Calculated properties

## Ag2CO3 in P-6, Al substituting for C (site 1 of 3), 1 in 6
HSE06 results
remark: doubtful: a missing or small moment may come from starting with too little spin, or none
calculated width of the largest electronic gap close to EF: 1.392 eV
calculated HOMO-LUMO energy gap ΔEHL: 0.000 eV
lab value: Ag2CO3 (P21/m): optical gap = 2.36 eV (from a Tauc plot for an indirect gap, at an unstated temperature, by diffuse reflectance, on a powder)

## (001) Ba2ScO4 surface in I4/mmm, thickness t = 13.2 Å
OFR2 results
workfunction: 4.03 eV

## Y2OBr2 in C2/m, 2D form, 2L
rVV10 results
workfunction: 4.45 eV

## Tl2MnSiSe4 in I-42m
r2SCAN results
remark: not the ground state
average volume per atom: 26.8 Å³ per atom

## CoAgCu3 in I4mm, neutral antisite silver on the cobalt sublattice (Ag_Co), 25-atom supercell, referenced to the pure elements
r2SCAN results
remark: doubtful: the cells may be in different spin or electronic states, so their differences needn't come from the stated change
energy of formation: 0.16 eV

## Ag4Zn2Al in Cmmm, neutral interstitial silver (Ag_i), 28-atom supercell, referenced to the pure elements
rMS-RPBEl results
remark: doubtful: it includes the strain energy of another functional's geometry
energy of formation: -0.39 eV

## CoGeTe in Pbca, (001) surface, 16.5 Å film
HISS+SOC results
ionization energy: 5.43 eV

## Au2In in Cmc21, (100) surface, 4.4 Å film
PBEsol results
calculated E_gap: 0.00 eV

## LiPdH in P4/mmm
r2SCAN results
mean density of states in a window of roughly ±0.4 eV centred on EF: 0.133 states/eV per atom

## Cu2InSn in Pmc2_1
r2SCAN results
formation energy from the elements: 0.05 eV/atom

## 2H-NbSe2 in P6_3/mmc, zirconium-on-niobium substitution (Zr_Nb), sublattice concentration 1/8
LDA results
remark: doubtful: it includes the strain energy of another functional's geometry
substitution energy E_sub: -0.59 eV

## Ba3ZnNi2O6 in C2
PBEsol results
formation energy from the elements: -1.80 eV/atom

## BaAu5 in P6/mmm, (10-10) surface, 8.0 Å film
HSE06 results
calculated E_gap: 0.00 eV
lab value: bulk BaAu5 (P6/mmm): band gap = 0 eV (a metal, no gap)

## (110) zircon-type ScVO4 surface, thickness t = 12.0 Å
HISS results
calculated min. direct gap: 4.793 eV
lab value: bulk ScVO4 (I41/amd): optical gap = 3.49 eV (77 K, lowest band of the luminescence excitation spectrum)

## (11-20) C40 VSi2 surface in P6_222, thickness t = 9.8 Å
PET-MAD-S 1.6 (machine-learned potential) results
surface formation energy: 2.42 J m-2

## YSc2Pt9 in P4/mmm, neutral missing scandium atom (v_Sc), simulation box of 24 atoms
r2SCAN results
mean density of states in a window of roughly ±0.4 eV centred on EF: 0.745 states/eV per atom

## (100) IrZn8 surface in I4/mmm, thickness t = 4.1 Å
r2SCAN results
calculated E_gap: 0.00 eV

## Zr4InGe in P4/mcc, neutral missing germanium atom (v_Ge), simulation box of 24 atoms
r2SCAN results
average nearest-neighbor outward relaxation at the defect site: -0.012 Å
maximum atomic displacement in the host lattice: 0.063 Å

## Ge5Si in P-6m2, tin-on-silicon substitution (Sn_Si), sublattice concentration 1/8
HSE06 results
calculated width of the largest electronic gap close to EF: 0.549 eV
calculated HOMO-LUMO energy gap ΔEHL: 0.549 eV

## (001) η-AuSn4 surface in Ccce, thickness t = 13.0 Å
SevenNet-l3i5 (machine-learned potential) results
surface formation energy: 0.28 J m-2

## ScPd2Ga in P63/mmc, (10-10) surface, 11.1 Å film
r2SCAN results
workfunction: 3.73 eV

## AmI2 in P21/c, (001) surface, 11.4 Å film
HISS results
remark: doubtful: it includes the strain energy of another functional's geometry
surface formation energy: 0.29 J m-2

## LiAgSO4 in I-4
WC results
calculated E_gap: 2.81 eV

## La3Ga2Ge4 in C2/m
r2SCAN results
average volume per atom: 23.8 Å³ per atom

## Cu2O3 in Cmmm
PBEsol+DMFT results
long-time d-shell moment in the paramagnet (maximum over sites): 0.358 μ_B
maximum instantaneous local moment of a d shell: 1.027 μ_B

## TiSnPt2Se8 in P3m1, neutral missing selenium atom (v_Se) (site 1 of 8), 36-atom supercell, referenced to the pure elements
PET-OMat-S (machine-learned potential) results
remark: doubtful: it includes the strain energy of another functional's geometry
energy of formation: 1.53 eV

## NiPdF10 in P-1
r2SCAN+D3(BJ) results
remark: doubtful: it includes the strain energy of another functional's geometry
PdF5–NiF5 mixing energy (C2/c endmembers as reference): -9.691 meV/atom

## LiSr2SiO4F in P21/m, Pt substituting for Li, 1 in 4
HSE06 results
calculated width of the largest electronic gap close to EF: 2.785 eV
calculated HOMO-LUMO energy gap ΔEHL: 2.785 eV
net magnetic moment of the simulation cell (spin only): 1 μ_B
largest single-site spin moment (m_max): 0.561 μ_B

## InGa6P2As5 in Cm, neutral missing gallium atom (v_Ga) (site 6 of 6), simulation box of 42 atoms
HSE06 results
calculated width of the largest electronic gap close to EF: 1.256 eV
calculated HOMO-LUMO energy gap ΔEHL: 0.000 eV

## Ni3B in I-4, (100) surface, 8.3 Å film
r2SCAN+rVV10 results
surface formation energy: 2.83 J m-2

## Hf2CoNi3Si4 in P-4m2, bismuth-on-silicon substitution (Bi_Si) (next to 2 Co, 2 Ni and 1 Si), x_Bi = 12.5%
r2SCAN results
mean density of states in a window of roughly ±0.4 eV centred on EF: 0.449 states/eV per atom
DOS spin polarization near EF: -0.23 %
net magnetic moment of the simulation cell (spin only): 2.118 μ_B
largest single-site spin moment (m_max): 0.953 μ_B

## (11-20) Zr2ZnN surface in R-3m, thickness t = 9.8 Å
PET-OMat-S (machine-learned potential) results
surface formation energy: 1.73 J m-2